DFT results

Pt-Al compound PtAl3 (P-3m1); HSE06 hybrid DFT (remark: doubtful: it includes the strain energy of another functional's geometry); E_f: -0.44 eV/atom
WAlO4 (P21/c); PET-OMAD-S (machine-learned potential); modulus of rigidity (Hill average): 115.4 GPa; Hill Young's modulus EH: 296.0 GPa; energy relative to the C2/m phase: 110.3 meV/atom; Poisson's ratio (Voigt–Reuss–Hill average): 0.283; longitudinal acoustic velocity (polycrystalline average): 7.128 km/s; speed of sound (shear waves, polycrystal): 3.924 km/s
CaAlAsO (P63mc); HSE06 hybrid DFT; calculated band gap: 2.90 eV
CaAgP (P63/mmc); PBEsol+D3(BJ); average volume per atom: 19.1 Å³/atom; vs measured: CaAgP (P-62m): volume = 19.93 Å³/atom (diffraction)
Na2ZnSiS2Se2 (Fmm2), biaxial ε∥ = +1.2%, (010) plane; r2SCAN meta-GGA; average volume per atom: 24.7 Å³/atom
zirconium cadmium nitride (Zr2CdN) (Cmcm); DFT (PBEsol); average volume per atom: 16.5 Å³/atom
h-boron nitride (P63/mmc), +0.75% [1-100] uniaxial strain; rVV10; softest optical mode frequency at q = 0 (negative if unstable): 46.48 cm⁻¹; lattice thermal conductivity at room temperature, averaged over x, y and z: 260.9 W/m-K; κ_lat ⊥ c at room temperature: 387.7 W/m-K; lattice thermal conductivity in the c direction at room temperature: 7.163 W/m-K; κl,avg (300 K, no isotope scattering): 311.2 W/m-K; vs measured: unstrained BN (P63/mmc): thermal conductivity = 420 W/(m K) (in the basal plane, 295 K, time-domain thermoreflectance); unstrained BN (hexagonal, P63/mmc): thermal conductivity = 0.19 W/(cm K) (ceramic, 323 K, hot-pressed, parallel to pressing direction), thermal conductivity = 1.7 W/(m K) (polycrystal, along c, 298 K, pyrolytic BN, textured)
BaSr3Mg2SbAs3 (Cm); HSE06 hybrid DFT; average volume per atom: 31.3 Å³/atom
germanium disulfide (Pnnm); HISS; calculated direct band gap: 1.416 eV
CuGaCl4 (I-4); vdW-DF (remark: doubtful: it relaxed to a cell whose proportions differ from the given one's by over 8%); average volume per atom: 27.1 Å³/atom; vs measured: CuGaCl4 (P-42c): volume = 24.90 Å³/atom (288 K, diffraction)
ScHf2N3 (Immm); BEEF-vdW; calculated band gap: 0.00 eV
RaSr2Se3 (P-3m1), +1% biaxial strain in the (11-20) plane; HSE06 hybrid DFT; calculated band gap: 2.99 eV
Sr2CaWO6 (C2/m); HSE06 hybrid DFT; conduction-band effective mass: 0.95 m_0
beryllium cadmium telluride (BeCd2Te3) (P3m1), biaxial ε∥ = -1.2%, (0001) plane; HSE06 hybrid DFT; calculated direct band gap: 1.849 eV
K3TaS2Se2 (Fmm2); r2SCAN meta-GGA (remark: without LO-TO splitting); highest phonon wavenumber at q = 0 (without LO–TO splitting): 431 cm⁻¹
cesium potassium cadmium arsenide (CsKCd2As2) (P4mm); DFT (PBEsol) (remark: without LO-TO splitting); highest phonon wavenumber at q = 0 (without LO–TO splitting): 173 cm⁻¹
alpha-TiAu, +0.8% [001] uniaxial strain; PET-OMat-S (machine-learned potential); average volume per atom: 17.2 Å³/atom; vs measured: unstrained TiAu (Pm-3m): volume = 17.23 Å³/atom (diffraction)
Rb2SeBr4 (I4/mmm), biaxial ε∥ = +1%, (110) plane; SG4; total (electronic + ionic) dielectric constant: 7.2
lutetium indium vanadium oxide (LuInV2O8) (I-4m2); r²SCAN+rVV10 (remark: doubtful: the cell and its end members may not have kept one structure); LuVO4–InVO4 mixing energy (I41/amd endmembers as reference): 6.355 meV/atom
B3N2As (I-4m2), +2.25% [110] uniaxial strain; DFT (PBEsol) (remark: doubtful: two programs disagree under PBEsol); κ_lat ⊥ c at room temperature: 108.2 W/m-K
ZrNiCuAl (P-6m2); EAM (force field); softest optical mode frequency at q = 0 (negative if unstable): 88.95 cm⁻¹
BaEuIr2Ge6 (Amm2); r2SCAN meta-GGA; B0: 95 GPa
Ca-Co-Pt compound Ca2CoPt3 (C2/m); TM; density of states within about 0.4 eV of the Fermi energy: 0.633 states/eV per atom; highest spin magnetic moment among all atomic sites: 1.647 μB
calcium platinum hydride (Ca2PtH4) (I4/mmm); r2SCAN meta-GGA (remark: without LO-TO splitting); highest phonon wavenumber at q = 0 (without LO–TO splitting): 2088 cm⁻¹
LaEr2NC2 (P-3m1); DFT (PBEsol); theoretical density: 8.983 g/cm^3; nearest-neighbor distance averaged over all atoms: 2.474 Å; lattice constant a: 3.522 Å; c lattice constant: 8.801 Å; mean distance d_avg of the 6 nearest atoms from the Er site: 2.440 Å
CdSiF6 (R-3), biaxial ε∥ = -1%, (10-10) plane; DFT (PBEsol); calculated band gap: 5.03 eV
Zn4SSe3 (R3m); DFT (PBEsol); softest optical mode frequency at q = 0 (negative if unstable): 43.39 cm⁻¹; lattice thermal conductivity at room temperature, averaged over x, y and z: 14.82 W/m-K; κ_lat ⊥ c at room temperature: 15.24 W/m-K; κl,avg (300 K, no isotope scattering): 15.45 W/m-K
In3GaP2Sb2 (R3m); rev-vdW-DF2; density of states within about 0.2 eV of the Fermi energy: 0.048 states/eV per atom
LuScCu2O2Te2 (P4mm); SevenNet-l3i5 (machine-learned potential); softest optical mode frequency at q = 0 (negative if unstable): 26.12 cm⁻¹
YRh4P3 (P4/mmm), on the lattice of CaRh4P3; r2SCAN meta-GGA; resistivity ρ at 300 K: 31.8 μΩ·cm
lithium gallium aluminum oxide (Li2GaAlO4) (I-4); r2SCAN meta-GGA (remark: doubtful); reciprocal of the direction-averaged inverse hole effective mass: 3.363 m_0
marcasite-type iron diselenide; r2SCAN meta-GGA; Debye temperature from elastic constants: 485.2 K; vs measured: Debye temperature = 366 K (calorimetric)